| crystal | space group | case | functional | V/N [Å3/atom] | measured |
|---|---|---|---|---|---|
| CdFeIr$_{2}$ | Fm$\bar{3}$m, cubic | - | SOGGA | 14.6 | - |
| ZnGaSnBi$_{3}$ | Imm2, orthorhombic | - | SevenNet-l3i5 (machine-learned potential) | 35.2 | - |
| SrCrF$_{4}$ | I4/mcm, tetragonal | without spin polarization | r2SCAN | 14.5 | SrCrF4 (I4/mcm): volume 14.64 Å³/atom (diffraction) |
| alpha-NbPd$_{3}$ | - | - | TPSS | 15.3 | volume 14.90 Å³/atom (diffraction) |